{"compound": "YScInN3", "space_group": "P3m1", "method": "LDA", "CBM effective mass [m_0]": 0.45}
{"compound": "Mo2Ag2Cu", "space_group": "I4mm, tetragonal", "method": "SevenNet-l3i5 (machine-learned potential)", "bulk modulus B [GPa]": 175}
{"compound": "ordered Sn0.1875Si0.3125Ge0.5", "space_group": "Pmm2, orthorhombic", "method": "LDA+SOC", "remark": "doubtful: it includes the strain energy of another functional's geometry", "enthalpy of formation [eV per atom]": 0.08}
{"compound": "YSc3GaN5", "space_group": "R3m", "method": "PBEsol", "remark": "doubtful: the gap is so narrow that the bands may be inverted", "CBM effective mass [m_0]": 0.29}
{"compound": "Na2MnGeO4", "space_group": "Pc", "method": "PBE+U", "average volume per atom [Å³/atom]": 14.5}
{"compound": "beta-quartz SiO2", "system": "uniaxial strain ε = -1% along [0001]", "method": "HSE06@PBE", "calculated lowest direct bandgap [eV]": 7.771, "experimental value": "unstrained SiO2 (P42/mnm): optical gap = 8.75 eV (single crystal, 290 K, optical absorption threshold)"}
{"compound": "BiSb3Se3Te3", "system": "sheet, uniaxially strained in-plane by +2%, normal to a shortest lattice vector", "method": "PBEsol", "a-axis lattice constant [angstrom]": 4.125, "b lattice parameter [angstrom]": 7.327, "⟨dNN⟩ [angstrom]": 2.862, "geometric thickness (center to center of the outermost atoms) [angstrom]": 7.286, "shortest Se–X distance (X in the first shell) [angstrom]": 2.711, "largest Se–ligand distance in the first coordination shell [angstrom]": 2.902}
{"compound": "ordered CdS0.5Se0.5", "space_group": "P3m1, trigonal", "system": "under biaxial strain of +3% in the (11-20) plane, other dimensions fixed", "method": "PBEsol", "softest optical mode frequency at q = 0 (negative if unstable) [1/cm]": 41.28}
{"compound": "Sr2RuNbO6", "space_group": "P4/mmm, tetragonal", "system": "+2% strain along [001], no Poisson relaxation", "method": "PBEsol", "near-Fermi-level density of states (DOS, window half-width ≈ 0.2 eV) [states/eV per atom]": 0.261, "spin polarisation in the vicinity of the Fermi level [%]": -28.40, "largest atomic spin magnetic moment [μ_B]": 0.678, "E_strain [meV per atom]": 4.328, "σ_uniaxial (tensile > 0) [GPa]": 5.903}
{"compound": "Zn2GeTe3", "space_group": "P3m1", "method": "LDA+SOC", "remark": "doubtful", "CBM effective mass [m_0]": 0.49}
{"compound": "Rb2CsScF6", "space_group": "I4/m", "system": "-1.2% biaxial strain in the (110) plane", "method": "LAK", "calculated energy gap [eV]": 6.59}
{"compound": "BaCd2P2", "space_group": "P-3m1, trigonal", "system": "under biaxial strain of -2.4% in the (0001) plane, other dimensions fixed", "method": "HSE06@PBE", "calculated energy gap [eV]": 1.50, "experimental value": "unstrained BaCd2P2 (P-3m1): band gap = 1.51 eV (extrapolated with Varshni's formula, for 0 K, by photoluminescence)"}
{"compound": "NdGa3", "space_group": "Pm-3m", "system": "-0.8% biaxial strain in the (001) plane", "method": "r²SCAN+rVV10", "near-Fermi-level density of states (DOS, window half-width ≈ 0.4 eV) [states/eV per atom]": 0.677}
{"compound": "HfPt6Si6", "space_group": "P6/mmm, hexagonal", "method": "PBEsol", "remark": "doubtful", "near-Fermi-level density of states (DOS, window half-width ≈ 0.4 eV) [states/eV per atom]": 0.460}
{"compound": "RuPt", "space_group": "P4/mmm, tetragonal", "system": "biaxially strained by +0.8% in the (001) plane", "method": "PBEsol", "calculated energy gap [eV]": 0.00}
{"compound": "HfTa2WC4", "space_group": "R3m", "system": "-1% biaxial strain in the (0001) plane", "method": "r²SCAN", "a-axis lattice constant [angstrom]": 3.131, "c lattice constant [angstrom]": 62.52, "crystallographic density Dx [g/cm³]": 14.50, "⟨dNN⟩ [angstrom]": 2.215, "shortest C–X distance (X in the first shell) [angstrom]": 2.186, "largest C–ligand distance in the first coordination shell [angstrom]": 2.271}
{"compound": "Zn2ScAl3O8", "space_group": "Cm", "method": "PBE", "average volume per atom [Å³/atom]": 10.6}
{"compound": "Ni5Au3", "space_group": "I4/mmm", "system": "-3% biaxial strain in the (110) plane", "method": "PBE", "net magnetization [μ_B/atom]": 0.28}
{"compound": "SbAl3N4", "space_group": "P-43m, cubic", "method": "MACE-MPA-0 (machine-learned potential)", "enthalpy of formation [eV per atom]": -0.67}
{"compound": "CsLiWO4", "space_group": "F-43m, cubic", "method": "r²SCAN", "Voigt–Reuss–Hill shear modulus [GPa]": 14.24, "Young's modulus (Voigt–Reuss–Hill average) [GPa]": 37.84, "C11 [GPa]": 47.95, "C12 [GPa]": 31.41, "C44 [GPa]": 20.48}
{"compound": "ordered GeS1.5Se0.5", "system": "sheet", "method": "PBE", "remark": "doubtful", "E_vac − E_CBM [eV]": 5.81}
{"compound": "TaWMoN3", "space_group": "R3, rhombohedral", "method": "PBE", "average volume per atom [Å³/atom]": 10.5}
{"compound": "Nb2V2Ni2C", "space_group": "I-4m2, tetragonal", "method": "PBE", "net magnetization [μ_B/atom]": 0.00}
{"compound": "NaMo2O4", "space_group": "Fd-3m", "method": "MACE-MPA-0 (machine-learned potential)", "remark": "not the ground state; without LO-TO splitting", "highest Γ-point phonon frequency [1/cm]": 484}
{"compound": "MgAl2HfO6", "space_group": "Pmma, orthorhombic", "system": "Pmma-ordered, unlike-pair fraction 67%", "method": "MACE-MPA-0 (machine-learned potential)", "average volume per atom [Å³/atom]": 9.7}
{"compound": "NiCuSn2", "space_group": "P-6m2, hexagonal", "method": "PBE", "crystallographic density Dx [g/cm³]": 8.160, "⟨dNN⟩ [angstrom]": 2.599, "a-axis lattice constant [angstrom]": 4.047, "c lattice constant [angstrom]": 10.32, "average of the 8 shortest interatomic distances from the Ni site [angstrom]": 2.618}
{"compound": "Sn2Si6C7Ge", "space_group": "P3m1, trigonal", "system": "biaxially strained by +0.8% in the (0001) plane", "method": "LDA", "average volume per atom [Å³/atom]": 12.8}
{"compound": "Sn2GeS3", "space_group": "P-3m1, trigonal", "method": "PBEsol", "Voigt–Reuss–Hill shear modulus [GPa]": 38.28, "Young's modulus (Voigt–Reuss–Hill average) [GPa]": 95.89, "C11 [GPa]": 112.2, "C12 [GPa]": 30.34, "C13 [GPa]": 49.68, "C33 [GPa]": 97.01}
{"compound": "ZrO2", "space_group": "P4_2/nmc, tetragonal", "system": "biaxially strained by -0.8% in the (001) plane", "method": "MACE-MPA-0 (machine-learned potential)", "E_strain [meV per atom]": 2.367, "mean in-plane stress (negative in compression) [GPa]": -4.069}
{"compound": "ordered Cd0.5Zn0.5Se", "space_group": "P3m1, trigonal", "method": "Stillinger-Weber (force field)", "Voigt–Reuss–Hill shear modulus [GPa]": 30.09, "Young's modulus (Voigt–Reuss–Hill average) [GPa]": 77.38, "C11 [GPa]": 112.2, "C12 [GPa]": 43.29, "C13 [GPa]": 34.60, "C33 [GPa]": 95.82}
{"compound": "3R-MoS2", "method": "PET-OMAD-S+D3(BJ) (machine-learned potential)", "average volume per atom [Å³/atom]": 16.2, "experimental value": "volume = 17.73 Å³/atom (diffraction)"}
{"compound": "LiOH", "space_group": "P4/nmm", "system": "-0.75% uniaxial strain along [100]", "method": "PBE+D3", "E_strain [meV per atom]": 0.049, "σ_uniaxial (tensile > 0) [GPa]": -0.483}